When rhombohedral Sr-Cu-Ga compound SrCu2Ga (R-3m) (-0.5% uniaxial strain along [0001]) is calculated with DFT-PBE, the computed Eg is 0.00 eV.
We ran DFT-PBE on Pb2SnZrO6 (Fm-3m) and found that its atomic volume is 14.3 Å³ per atom.
When 1T-SnSe2 (P-3m1) (-0.75% uniaxial strain along [1-100]) is calculated with PBE+D3(BJ), the lowest zone-center optical phonon frequency (negative if imaginary) is 122.8 cm⁻¹.
When trigonal Ge2Ga2S5 (P-3m1) is calculated with DFT (LDA), the near-Fermi-level density of states (DOS, window half-width ≈ 0.2 eV) is 0.141 states/eV per atom.
We ran PBE+U on cubic Ni4TiGeO8 (F-43m) and found that its length of lattice vector a is 8.365 Å.
When rutile SnO2 (+0.8% biaxial strain in the (001) plane) is calculated with DFT-PBEsol, the length of lattice vector a is 4.811 Å, the c-axis length is 3.199 Å, the ρ_calc is 6.759 g/cm³, the average nearest-neighbor distance is 2.073 Å, the shortest Sn–neighbor distance in the first coordination shell is 2.073 Å and the distance from Sn to its farthest first-shell neighbor is 2.084 Å. In the lab, unstrained SnO2 (rutile (cassiterite), P42/mnm) shows a = 4.738 Å (ceramic, X-ray diffraction). In the lab, unstrained SnO2 (tetragonal, P42/mnm) shows a density of 6.9 g/cm³.
We ran EAM (force field) on tetragonal Pt-Co-Pd compound PtCoPd (I4mm) and found that its bulk modulus B is 238 GPa.
When B2 NiAl (Pm-3m) (at 4.5 GPa) is calculated with BLYP, the atomic volume is 12.2 Å³ per atom. Experiment gives NiAl (Pm-3m) at ambient pressure a volume of 11.96 Å³/atom (diffraction).
We ran DFT-PBEsol on orthorhombic neodymium platinum oxide Nd2PtO4 (Fmmm) and found that its net magnetic moment μ is 0.00 Bohr magnetons per atom.
When GeSi5N8 (R-3m) (at 12 GPa) is calculated with DFT-PBE, the computed Eg is 2.62 eV.
When tetragonal lead germanide PbGe3 (P-4m2) (on the lattice of SnGe3) is calculated with DFT-PBE, the average nearest-neighbor distance is 2.554 Å and the average Pb-site bond length (4 nearest neighbors) is 2.689 Å.
We ran DFT (LDA) on trigonal hafnium vanadium titanium oxide HfVTiO6 (P3m1) (at 10 GPa) and found that its length of lattice vector a is 3.388 Å, its c-axis length is 8.107 Å, its ρ_calc is 7.694 g/cm³ and its average nearest-neighbor distance is 1.999 Å.